Q: What does PET-MAD-S 1.6 (machine-learned potential) give for CGe7 (Amm2) (remark: without LO-TO splitting)?
A: The maximum zone-center phonon frequency (no LO-TO splitting) is 544 cm-1.

Task: estimate the GGA-PBEsol result for Sr5Te4Se (C2/m).
Answer: transverse sound velocity v_t of the polycrystalline aggregate 2.164 km s⁻¹ and θ_D from elastic constants 219.1 K

Task: estimate the AM05 result for ZnP2 (Pna21).
Answer: cell volume per atom 19.5 Å3/atom
When ZnP2 (P43212) is measured, the volume is 19.82 Å³/atom (diffraction).

Task: estimate the PET-MAD-S 1.6 (machine-learned potential) result for WSe3 (Imma).
Answer: cell volume per atom 23.2 Å3/atom

Task: estimate the rev-vdW-DF2 result for BiSSb3Te5 (Pm) (+1.2% strain applied along the [001] axis) (remark: doubtful: the gap is so narrow that the bands may be crossed or inverted).
Answer: calculated band gap 0.07 eV

Task: estimate the HSE result for Ca2PtSe (R-3m).
Answer: calculated smallest valence-to-conduction band gap at the same k-point 1.496 eV

Q: What does r²SCAN give for GaInSb3Tl (Cc) (remark: without LO-TO splitting)?
A: The maximum zone-center phonon frequency (no LO-TO splitting) is 203 cm-1.

Q: What does GGA-PBEsol give for Fe3Hf2Ru3Sn3Ti (Imm2)?
A: The cell volume per atom is 15.0 Å3/atom.

Q: What does MACE-MPA-0 (machine-learned potential) give for LaLu2NO2 (P-3m1)?
A: The formation energy from the elements is -2.71 eV atom⁻¹.

Task: estimate the GGA-PBEsol result for OS3Si2 (C2) (+3% (010) biaxial strain).
Answer: energy relative to the unstrained structure 8.879 meV atom⁻¹ and mean in-plane normal stress in the tension-positive convention 2.246 GPa

Q: What does HSE give for B2 rhodium aluminide?
A: The electronic density of states near the Fermi level (within about 0.2 eV) is 0.173 states/eV per atom and the Fermi-surface average of v_F is 8.040 10⁵ m/s.

Q: What does HSE12 give for S5SeW2Zr (Cm)?
A: The calculated band gap is 0.00 eV.

Task: estimate the MACE-MPA-0 (machine-learned potential) result for CuGaIrMg (F-43m) (remark: without LO-TO splitting).
Answer: maximum zone-center phonon frequency (no LO-TO splitting) 293 cm-1

Q: What does r²SCAN give for AgCo2La (P4/mmm) (remark: doubtful: the cells may be in different spin or electronic states, so their differences needn't come from the stated change)?
A: The electronic density of states near the Fermi level (within about 0.2 eV) is 0.674 states/eV per atom, the spin polarization P close to the Fermi level is -77.13 % and the largest local magnetic moment (spin contribution) is 1.189 μ_B.

Task: estimate the r²SCAN result for NiPd5V2 (I4/mmm) (remark: doubtful).
Answer: cell length a 5.453 Å, length of lattice vector c 7.574 Å, density 10.21 g/cm^3 and mean nearest-neighbour distance 2.702 Å

Q: What does r²SCAN give for IrTi2 (I4/mmm)?
A: The wavenumber of the lowest-lying optical phonon at the Brillouin zone centre (negative if imaginary) is 174.8 cm-1, the phonon-limited in-plane resistivity ρ_ab at room temperature is 7.790 micro-ohm cm, the phonon-limited resistivity along the c axis at room temperature is 16.41 micro-ohm cm, the electron-phonon coupling strength λ is 0.155 and the average distance an electron travels between collisions at room temperature is 16.58 nm.